When stannite Cu2ZnSiS4 (I-42m) is calculated with PET-OMAD-S (machine-learned potential), the lowest optical-branch frequency at the BZ center (negative for an imaginary mode) is 82.65 1/cm.
Measurements on In2Te5 (C2/c) find a volume of 35.19 Å³/atom (diffraction). When the indium telluride In2Te5 (I4/m, No. 87) is calculated with r2SCAN meta-GGA, the atomic volume is 36 Å³ per atom.
We ran r2SCAN+rVV10+SOC on TiWS2Te2 (P-6m2, No. 187) and found that its largest local magnetic moment (spin contribution) is 0.142 μ_B and its maximum absolute site-resolved orbital moment m_orb is 0.015 μ_B.
We ran PET-OMat-S (machine-learned potential) on Nb2Co3Al intermetallic (Cmmm, No. 65) (remark: without LO-TO splitting) and found that its ω_max(Γ) is 375 1/cm.
When In4AlP4Bi (Imm2, No. 44) is calculated with PET-OMat-S (machine-learned potential) (remark: without LO-TO splitting), the ω_max(Γ) is 377 1/cm.
When the tantalum tungsten molybdenum nitride Ta2W2MoN5 (P3m1, No. 156) is calculated with HSE06 hybrid DFT, the formation energy per atom is -0.5 eV atom⁻¹.
When Cd5S3Te2 (I-4m2) is calculated with r2SCAN meta-GGA, the formation energy per atom is -0.7 eV atom⁻¹.
We ran r2SCAN meta-GGA on the scandium gallium aluminum nitride Sc2GaAlN4 (P4/mmm, No. 123) (pressure: 5 GPa) and found that its atomic volume is 10 Å³ per atom.
When Nb2Ti3Ir (R-3m) (on the lattice of Zr2Ti3Ir) is calculated with DFT (PBEsol), the DOS within ~0.2 eV of EF is 1.036 states/eV per atom.
When TiSn3C4 (P3m1) is calculated with r2SCAN meta-GGA, the atomic volume is 15 Å³ per atom.
We ran DFT (PBEsol) on the magnesium cadmium tin telluride Mg2CdSn2Te5 (R3m, No. 160) (remark: without LO-TO splitting) and found that its ω_max(Γ) is 254 1/cm.
We ran optB86b-vdW on H2SeCl (P1, No. 1) (pressure: 2 GPa) and found that its atomic volume is 16 Å³ per atom.
When MgAl2Se4 (I-42m) (+3% biaxial strain in the (001) plane) is calculated with PET-OMAD-S (machine-learned potential), the atomic volume is 25 Å³ per atom.
When CdAl4Sb4Te (R3m, No. 160) is calculated with LAK (remark: doubtful: it includes the strain energy of another functional's geometry), the formation energy per atom is -0.3 eV atom⁻¹.
When Ir2CuZn3 intermetallic (Cmmm, No. 65) (constrained to the Ir2AuZn3 lattice) is calculated with r2SCAN meta-GGA, the average nearest-neighbor distance is 2.598 Å and the average nearest-neighbor distance at the 14-coordinate Cu site is 2.803 Å.
We ran DFT-LDA on SnPbGe3Si3 (Pm) and found that its atomic volume is 24 Å³ per atom.
When the hafnium niobium vanadium sulfide Hf2NbV5S12 (P1, No. 1) (+3.6% (001) biaxial strain, out-of-plane dimension fixed) is calculated with DFT (PBEsol), the lowest optical-branch frequency at the BZ center (negative for an imaginary mode) is 60.39 1/cm.
We ran HSE06 hybrid DFT on the barium lanthanum tantalum oxide Ba2LaTaO6 (C2/m, No. 12) and found that its lowest optical-branch frequency at the BZ center (negative for an imaginary mode) is 59.22 1/cm.
When Mg4Mn4Si3Ge (I4mm, No. 107) (uniaxially strained by +1% along [110]) is calculated with HSE06 hybrid DFT (remark: not the ground state), the DOS within ~0.4 eV of EF is 0.282 states/eV per atom, the near-EF spin polarization is -17.30 % and the largest local magnetic moment (spin contribution) is 4.169 μ_B.
We ran PBEsol+D3(BJ) on CaS2 (Immm) (on the lattice of BaS2) and found that its calculated E_gap is 0.5 eV.
We ran r2SCAN meta-GGA on the palladium fluoride PdF3 (R-3c, No. 167) and found that its DOS within ~0.2 eV of EF is 0.565 states/eV per atom.
We ran r2SCAN meta-GGA on the beryllium mercury zinc selenide Be3Hg2ZnSe6 (P3m1, No. 156) (constrained to the Be3Hg2ZnS6 lattice) (remark: without LO-TO splitting) and found that its ω_max(Γ) is 646 1/cm.
When CsAgPo (P4/nmm, No. 129) ((001) biaxial strain, ε = +1%) is calculated with PBEsol+D3(BJ)-ATM+SOC (remark: without LO-TO splitting), the ω_max(Γ) is 102 1/cm.
We ran SevenNet-0 (machine-learned potential) on Rb2CdF2Br2 (I4/mmm, No. 139) and found that its atomic volume is 27 Å³ per atom.